First-principles data

At the r²SCAN level, MgSeO4 (#63) shows a formation energy of -1.57 eV/atom. Measurements on MgSeO4 (phase not stated) find a formation enthalpy of -1.673 eV/atom (298 K).
According to r²SCAN, Pb3La7O2 (#65) has a formation energy of -1.47 eV/atom.
At the r²SCAN level, TaMo8 (I4/mmm) shows a formation energy of -0.07 eV/atom.
According to r2SCAN+rVV10, quaternary Heusler SnNiCoMn has a formation energy of -0.24 eV/atom.
According to r²SCAN, VRbO3 (#57) has a formation energy of -2.54 eV/atom.
According to r²SCAN, Mo4W4Ta (#139) has a formation energy of -0.07 eV/atom.
According to r²SCAN, ScHfN2 (C2/m) has a formation energy of -2.11 eV/atom.
According to r²SCAN, BaPt2 (Fd-3m) has a formation energy of -0.87 eV/atom.
According to r²SCAN, Zn3Ir (#139) has a formation energy of -0.26 eV/atom.
At the r²SCAN level, NiAs-type TiS (treated as non-magnetic) shows a formation energy of -1.59 eV/atom. When TiS (P63/mmc) is measured, the formation enthalpy is -269.8 kJ/mol (thermochemical tables of Kubaschewski et al.).
According to r2SCAN+rVV10, Mg3Sc4 (#139) has a formation energy of -0.03 eV/atom.
At the r2SCAN+rVV10 level, MoTaTi (#12) shows a formation energy of -0.12 eV/atom.
According to r²SCAN, ScNi2As2 (P4/nmm) has a formation energy of -0.68 eV/atom.
According to HSE, Al11Sc12SbN24 (#6) has a formation energy of -1.47 eV/atom.
At the r2SCAN+rVV10 level, Ti7WN8 (Fm-3m) shows a formation energy of -1.79 eV/atom.
According to r2SCAN+U, β-Co2SiO4 has a formation energy of -2.05 eV/atom. Experimentally, Co2SiO4 (Pnma) has a formation enthalpy of -1399 kJ/mol (298 K).
At the r²SCAN level, AgGe32Si31 (#215) shows a formation energy of 0.05 eV/atom.
At the r2SCAN+rVV10 level, GaMg2CuS4 (#121) shows a formation energy of -1.16 eV/atom.
According to GGA-PBEsol, Zr31TcN32 (Pm-3m) has a formation energy of -1.86 eV/atom.
At the r2SCAN+rVV10 level, WUC2 (#62) shows a formation energy of -0.39 eV/atom.
At the r²SCAN level, ReV7Ag8F48 (#148) shows a formation energy of -2.50 eV/atom.
According to r²SCAN, AlTi2HfN (#63) has a formation energy of -1.08 eV/atom.
At the r2SCAN+rVV10 level, Pr3SiS2 (Immm) (no spin) shows a formation energy of -1.87 eV/atom.
At the r2SCAN+rVV10 level, monoclinic GeAs (#12) shows a formation energy of -0.06 eV/atom.
According to r2SCAN+U, Co7Ba8O21 (#9) has a formation energy of -2.02 eV/atom.
According to r²SCAN, Hf15SiO32 (#1) has a formation energy of -3.69 eV/atom.
At the r2SCAN+rVV10 level, ZrV2Se4 (Cm) shows a formation energy of -1.29 eV/atom.
At the r2SCAN+rVV10 level, PbFCl-type SrIF shows a formation energy of -3.17 eV/atom.
At the r2SCAN+rVV10 level, ThGeTe (#139) shows a formation energy of -1.15 eV/atom.
According to r2SCAN+U, FeKPO4 (#14) has a formation energy of -2.32 eV/atom.
At the r²SCAN level, NiCuAl (Cmcm) shows a formation energy of -0.41 eV/atom.
At the r²SCAN level, InF3 (C2/m) shows a formation energy of -2.71 eV/atom. Experiment gives InF3 (R-3c) a formation enthalpy of -1189.9 kJ/mol (298 K).